First-principles data

| crystal | space group | case | theory | remark | result | expt. |
|---|---|---|---|---|---|---|
| VHfZrNbO8 | I-4 | under an applied pressure of 6 GPa | LDA | - | maximum spin magnetic moment on a single atom 1.564 μB | - |
| Rb2Na3FeO4 | Ibam | - | r2SCAN | - | maximum spin magnetic moment on a single atom 3.900 μB | - |
| NbTi3O8 | C2/m | uniaxial strain ε = +2.4% along [100] | revPBE | doubtful: the run may have ended in a false, metastable or unconverged electronic or spin state | maximum spin magnetic moment on a single atom 0.001 μB | - |
| NiBrI | R3m | (0001) biaxial strain, ε = +2% | LDA | - | maximum spin magnetic moment on a single atom 1.214 μB | - |
| La3Fe2NiZn | Amm2 | - | PBE | - | maximum spin magnetic moment on a single atom 1.990 μB | - |
| NaMnO2 | P-1 | - | B3LYP | - | maximum spin magnetic moment on a single atom 3.646 μB | ordered moment = 2.92 μB (for Mn, neutron powder diffraction) |
| ordered FeS0.5Se0.5 | P21/m | uniaxial strain ε = -3% along [100] | PBE | - | maximum spin magnetic moment on a single atom 2.656 μB; elastic strain energy 3.305 meV/atom; tension-positive uniaxial stress -2.331 GPa | - |
| CdMnTe2 | R3m | under an applied pressure of 1.5 GPa | SCAN | - | maximum spin magnetic moment on a single atom 4.393 μB | - |
| Gd4Ni3C5 | C2/m | - | PBE+U | - | maximum spin magnetic moment on a single atom 6.930 μB | - |
| TiVO4 | Pmn21 | - | HSE06+D3(BJ)-ATM | - | maximum spin magnetic moment on a single atom 0.818 μB | - |
| HfVO4 | P-421m | (100)-layered antiferromagnetic order | PBEsol | - | maximum spin magnetic moment on a single atom 0.571 μB; energy relative to the ferromagnetically initialized configuration 130.6 meV per V atom | - |
| Cu6Ti2CrF18 | P-3m1 | - | PBE+U | - | maximum spin magnetic moment on a single atom 2.960 μB | - |
| MnGa4 | Im-3m | - | PBE | - | maximum spin magnetic moment on a single atom 1.093 μB | ordered moment = 0.8 μB (for Mn, at 1.5 K, by neutron powder diffraction, on a polycrystal) |
| Mn3S2Se | I-4m2 | -1.2% biaxial strain in the (001) plane | LDA | not the ground state | maximum spin magnetic moment on a single atom 4.802 μB | - |
| Sr2Fe2As3 | C2/m | - | PBE | - | maximum spin magnetic moment on a single atom 2.420 μB | - |
| MoOS | F-43m | +1.8% [001]/[110] shear strain | SCAN | - | maximum spin magnetic moment on a single atom 1.776 μB | - |
| Li2V3NbO8 | Cc | - | PBE+U | - | maximum spin magnetic moment on a single atom 1.860 μB | - |
| rhodochrosite (MnCO3) | R-3c | - | r2SCAN | - | maximum spin magnetic moment on a single atom 4.590 μB | ordered moment = 5 μB (calcite, for Mn) |
| MnHg2VF10 | P21/c | - | r2SCAN | - | maximum spin magnetic moment on a single atom 3.830 μB | - |
| CdMn2Te3 | P3m1 | uniaxial strain ε = +1% along [0001] | HSE06 | - | maximum spin magnetic moment on a single atom 4.431 μB | - |
| Ba5Mg4Eu4 | I4/m | - | PBE+U | - | maximum spin magnetic moment on a single atom 6.840 μB | - |
| CoMnP2O8 | P21/m | - | r2SCAN | - | maximum spin magnetic moment on a single atom 3.720 μB | - |
| CsK2Fe2O4 | Cmcm | - | r2SCAN | - | maximum spin magnetic moment on a single atom 3.620 μB | - |
| MnTe | Cmcm | - | HSE06 | - | maximum spin magnetic moment on a single atom 4.326 μB | MnTe (hexagonal NiAs type, P63/mmc): ordered moment = 4.8 μB (for Mn, neutron diffraction) |
| NiSnV2O8 | C2/m | - | rSCAN | - | maximum spin magnetic moment on a single atom 1.654 μB | - |
| Ca2Fe2OS2F2 | I4/mmm | using the Sr2Fe2OS2F2 cell parameters | PBEsol | - | maximum spin magnetic moment on a single atom 3.161 μB | - |
| Li3FeNi4O8 | C2/m | - | r2SCAN | - | maximum spin magnetic moment on a single atom 4.050 μB | - |
| K6CoGe2O8 | P-1 | - | PBE+U | - | maximum spin magnetic moment on a single atom 2.660 μB | - |
| Ba3VAlO6 | C2/c | - | PBE+U | - | maximum spin magnetic moment on a single atom 1.860 μB | - |
| NaLiMn2O4 | Imma | - | r2SCAN | - | maximum spin magnetic moment on a single atom 4.120 μB | - |
| Lu2MnAl | Pbcm | - | PBE | - | maximum spin magnetic moment on a single atom 3.100 μB | - |
| SrVF6 | Cmme | - | PBE+U | - | maximum spin magnetic moment on a single atom 1.010 μB | - |